SevenNet-l3i5 (machine-learned potential) run on Sn5Si7 (Cm) finished: shear modulus (Hill average) = 26.99 GPa, Young's modulus (Hill average) = 69.73 GPa, Poisson's ratio (Hill average) = 0.291, Vickers hardness (empirical estimate) = 4.076 GPa
PBE+D3(BJ) run on monoclinic S2Se4Sn2V (C2/m, No. 12) finished: magnetic moment = 0.12 μB/atom
HSE06@PBE run on 2H-tungsten disulfide (P6_3/mmc, No. 194), 2D sheet, 3-layer finished: computed band gap = 1.74 eV [experiment: WS2 (2H, P63/mmc): optical gap 1.99 eV (monolayer, film, photoluminescence)]
optB88-vdW run on Ni3Pt2, (100) slab, ~8 Å thick ({211} of the parent cubic lattice), outermost Pt replaced by Au finished: work function = 5.31 eV
TPSS run on L12 HfRh3, neutral interstitial hydrogen (H_i), simulation box of 32 atoms finished: density of states within about 0.4 eV of the Fermi level = 0.808 states/eV per atom
GGA-PBEsol run on Al4AsP3 (P-43m) finished: formation energy = -0.54 eV/atom
GGA-PBE run on NiAs-type CrSb (P63/mmc), (10-10) surface, 13.9 Å film finished: work function = 4.79 eV
WC run on MgSc4In2HfO12 (C2) finished: volume = 14.1 Å³/atom
GGA-PBEsol run on orthorhombic Nb2W3 (Fmmm, No. 69) finished: lattice constant a = 3.188 Å, lattice constant b = 4.499 Å, lattice constant c = 22.67 Å, density = 15.06 g/cm³, mean distance to the nearest neighbour = 2.735 Å, shortest distance between two atoms = 2.703 Å
GGA-PBEsol run on tetragonal CaF4Zn(001) surface (I4_1/a, No. 88), 8.2 Å thin film finished: ionization potential = 8.26 eV
GGA-PBEsol run on cubic Co4MoNb (F-43m, No. 216), substitutional iron on the cobalt site (FeCo), x_Fe = 25% finished: lattice constant a = 6.628 Å, mean distance from the doped site to its 6 nearest neighbours = 2.329 Å, change in volume per atom = 1.446 %
HSE06 run on orthorhombic CoGeMgO4 (Imma, No. 74), substitutional indium on the magnesium site (InMg), substitution level 1/4 finished: computed widest gap near the Fermi level = 2.522 eV, computed gap between filled and empty levels = 0.000 eV
GGA-PBE run on CdZnTe2 (P3m1), (11-20) surface, 9.0 Å film finished: ionization potential = 5.40 eV
r²SCAN run on monoclinic Co2CrO6Pd3(010) surface (C2/m, No. 12), 12.8 Å thin film finished: magnetic moment = 0.36 μB/atom
GGA-PBEsol run on cubic ordered Ga0.25Al0.75N (P-43m, No. 215) finished: volume = 10.7 Å³/atom
TPSS run on Ir3Ge7-type molybdenum antimonide, substitutional tin on the antimony site (SnSb) (7-fold site), substitution level 1/28 (remark: doubtful) finished: density of states within about 0.4 eV of the Fermi level = 0.739 states/eV per atom
GGA-PBE run on orthorhombic Ge2NiPt(010) surface (Pmc2_1, No. 26), 6.1 Å thin film finished: work function = 4.68 eV
HSE06 run on chalcopyrite magnesium silicon nitride finished: computed widest gap near the Fermi level = 4.764 eV, computed gap between filled and empty levels = 4.764 eV [experiment: MgSiN2 (Pna21): band gap 5.6 eV (X-ray emission and absorption)]
LDA run on rhombohedral AsGaInN (R3m, No. 160) finished: lattice constant a = 3.713 Å, lattice constant c = 18.34 Å, density = 6.219 g/cm³, mean distance to the nearest neighbour = 2.109 Å, shortest distance between two atoms = 1.926 Å
GGA-PBE run on hexagonal CuSbTi (P6_3/mmc, No. 194) finished: density of states within about 0.2 eV of the Fermi level = 1.198 states/eV per atom
r²SCAN run on triclinic C4HfNbTa2 (P-1, No. 2) finished: volume = 11.5 Å³/atom
PET-OMAD-S (machine-learned potential) run on trigonal AuCuSn2 (P-3m1, No. 164) finished: lowest optical phonon at the zone centre (negative if imaginary) = 81.47 cm⁻¹
rigid-ion Morse (force field) run on orthorhombic ordered Ba0.5Sr0.5Zr0.5Ti0.5O3 (Pmmm, No. 47) finished: shear modulus (Hill average) = 95.28 GPa, Young's modulus (Hill average) = 241.3 GPa, highest zone-centre vibration of the computed cell = 900.8 cm⁻¹, Poisson's ratio (Hill average) = 0.266, longitudinal speed of sound in a polycrystal = 7.268 km/s, transverse speed of sound in a polycrystal = 4.102 km/s
GGA-PBE run on B1 hafnium nitride(110) surface, 9.6 Å thin film (remark: doubtful) finished: density of states within about 0.2 eV of the Fermi level = 0.421 states/eV per atom